Computed values

body-centered cubic metallic lithium, +1.6% biaxial strain in the (001) plane by DFT-LDA -> volume 18.8 Å³ per atom [observed: unstrained Li (Im-3m): volume 21.05 Å³/atom (20 K, diffraction)]